Task: estimate the r2SCAN result for A15 Nb3Ge in Pm-3n (-1% biaxial strain in the (110) plane).
Answer: density 8.655 g/cm³, mean distance to the nearest neighbour 2.620 Å, shortest distance from Nb to its first shell of neighbours 2.538 Å, longest distance from Nb to its first shell of neighbours 3.189 Å and strain normal to the (110) plane 1.086 %
Measurements on unstrained Nb3Ge (β-W type, Pm-3n) find a density of 8.47 g/cm³ (X-ray density).

Task: estimate the LDA result for Co<sub>3</sub>GeSnS<sub>2</sub> in R-3m (-1.5% equibiaxial strain in (0001)) (remark: doubtful: the smearing may have much effect on the result).
Answer: largest spin moment on one atom 0.000 μB

Q: What does SevenNet-l3i5+D3(BJ) (machine-learned potential) give for ordered Hf<sub>0.5</sub>Zr<sub>0.5</sub>O<sub>2</sub> in Cmmm?
A: The bulk modulus is 210 GPa.

Task: estimate the WC result for La<sub>2</sub>CrO<sub>6</sub> in I-42m ((001) in-plane biaxial strain of -1.5%, no out-of-plane cell relaxation) (remark: doubtful).
Answer: hole mass (harmonic mean over directions) 2.206 m_e

Task: estimate the PBE result for ScZnAlO<sub>4</sub> in R3m (+0.75% equibiaxial strain in (0001)).
Answer: electron effective mass 0.41 m_e

Task: estimate the PET-OMat-S+D3(BJ) (machine-learned potential) result for GaAlPSb in R3m (remark: without LO-TO splitting).
Answer: highest zone-center phonon 386 cm-1

Task: estimate the rSCAN result for AgAu<sub>5</sub>Sn<sub>2</sub> in Pm (remark: doubtful: it includes the strain energy of another functional's geometry).
Answer: formation energy -0.01 eV/atom

Q: What does PBEsol give for Na2Cu2TeO6 in C2/m (+1.5% uniaxial strain along [001])?
A: The calculated band gap is 0.75 eV.

Task: estimate the rVV10 result for SnPbSSe in Pmc2<sub>1</sub>.
Answer: formation energy -0.57 eV/atom

Task: estimate the PBEsol result for a nanosheet of Sc<sub>2</sub>BiSbSe<sub>4</sub>Te<sub>2</sub> (in-plane ε<sub>xx</sub> = ε<sub>yy</sub> = +1%) (remark: doubtful).
Answer: ionization potential 4.67 eV

Q: What does LDA give for PbHgZn<sub>6</sub>S<sub>8</sub> in P3m1 (lattice parameters set to CdHgZn<sub>6</sub>S<sub>8</sub> values)?
A: The calculated smallest direct gap is 0.778 eV.

Q: What does HSE06@PBE give for thallium(I) bromide in F-43m (lattice parameters set to TlCl values)?
A: The calculated smallest direct gap is 3.534 eV.
In experiments on unstrained TlBr (Pm-3m), the smallest direct gap is 3.05 eV (optical).

Task: estimate the PBE result for ordered GaP<sub>0.25</sub>As<sub>0.5</sub>Sb<sub>0.25</sub> in Amm2.
Answer: lattice constant a 4.107 Å, lattice constant b 8.229 Å, lattice constant c 11.62 Å, density 4.918 g/cm³, mean distance to the nearest neighbour 2.464 Å and shortest distance from Sb to its first shell of neighbours 2.590 Å

Task: estimate the PET-MAD-S 1.6+D3(BJ) (machine-learned potential) result for selenium in P3<sub>1</sub>21 (remark: doubtful: it relaxed to a cell whose proportions differ from the given one's by over 8%).
Answer: elastic constant C44 15.13 GPa and Poisson's ratio (Hill average) 0.239
When Se (P3121) is measured, the C44 is 14.9 GPa (hexagonal, single crystal, 300 K) and the Poisson's ratio is 0.27 (from measured elastic constants, ultrasonic).

Q: What does SCAN give for ordered SnZr<sub>0.5</sub>Ti<sub>0.5</sub>O<sub>3</sub> in P4mm?
A: The volume is 13.5 Å³/atom.

Task: estimate the r²SCAN+D3(BJ) result for CdI2-type magnesium iodide (-0.8% equibiaxial strain in (0001)).
Answer: volume 34.0 Å³/atom
Experimentally, unstrained MgI2 (P-3m1) has a volume of 34.18 Å³/atom (150 K, diffraction).

Q: What does PBEsol give for Heusler Ni<sub>2</sub>MnSn?
A: The density of states within about 0.2 eV of the Fermi level is 0.639 states/eV per atom, the mean Fermi velocity is 4.523 10⁵ m/s, the spin polarisation near the Fermi level is -27.93 % and the largest spin moment on one atom is 3.447 μB.

Q: What does GLLB-SC give for a sheet of Hf2ZrS6 (+1.5% biaxial strain in its plane) (remark: doubtful)?
A: The electron effective mass is 0.52 m_e.

Task: estimate the PBE result for GaAl<sub>2</sub>PAs<sub>2</sub> in I-4m2 (+3% equibiaxial strain in (001)).
Answer: energy relative to the unstrained cell 13.42 meV/atom and mean in-plane stress, positive in tension 3.100 GPa

Task: estimate the r2SCAN result for KNbO3 in P4mm.
Answer: volume 13.0 Å³/atom
When it is measured, the volume is 12.98 Å³/atom (diffraction).

Task: estimate the PBE result for TiNbGe2Si2 in C2 (+1.6% biaxial strain in the (100) plane, other dimensions held).
Answer: mean distance to the nearest neighbour 2.625 Å, shortest distance from Ge to its first shell of neighbours 2.614 Å and longest distance from Ge to its first shell of neighbours 3.426 Å

Q: What does LDA give for Y2SbTe2S in P-3m1?
A: The volume is 25.9 Å³/atom.

Q: What does r2SCAN give for In5P3As2 in Cm (+1.2% uniaxial strain along [010])?
A: The volume is 26.9 Å³/atom.

Task: estimate the EAM (force field) result for CuZr in Cm (+2.4% uniaxial strain along [100]) (remark: doubtful: it relaxed to a cell whose proportions differ from the given one's by over 8%).
Answer: energy relative to the unstrained cell 4.131 meV/atom and uniaxial stress, positive in tension 2.939 GPa

Task: estimate the LDA result for GaAl<sub>2</sub>B<sub>2</sub>N<sub>5</sub> in R3m.
Answer: electron effective mass 0.40 m_e

Q: What does PBE give for VW2N3 in R32 (R32 order with 67% unlike pairs)?
A: The density of states within about 0.4 eV of the Fermi level is 0.488 states/eV per atom.

Task: estimate the SCAN result for ordered PbS<sub>0.25</sub>Se<sub>0.75</sub> in P4/mmm (remark: doubtful: it includes the strain energy of another functional's geometry).
Answer: formation energy -0.60 eV/atom

Q: What does MACE-MPA-0 (machine-learned potential) give for HfNbSiGeO8 in I-4m2?
A: The bulk modulus is 205 GPa.

Q: What does MACE-MPA-0+D3(BJ) (machine-learned potential) give for SnSi<sub>2</sub>S<sub>6</sub> in C2 (remark: without LO-TO splitting)?
A: The highest zone-center phonon is 471 cm-1.

Task: estimate the r2SCAN result for CSi<sub>9</sub> in I-4.
Answer: formation energy 0.05 eV/atom

Q: What does LDA give for Fe<sub>4</sub>CoPd<sub>2</sub>Ni in R3m?
A: The density of states within about 0.2 eV of the Fermi level is 1.102 states/eV per atom, the spin polarisation near the Fermi level is -66.12 % and the largest spin moment on one atom is 2.823 μB.

Task: estimate the PBEsol result for ordered Na<sub>0.5</sub>Li<sub>0.5</sub>CrF<sub>4</sub> in Immm ((100) in-plane biaxial strain of +2.4%, no out-of-plane cell relaxation).
Answer: largest spin moment on one atom 2.330 μB, energy relative to the unstrained cell 4.250 meV/atom and mean in-plane stress, positive in tension 2.244 GPa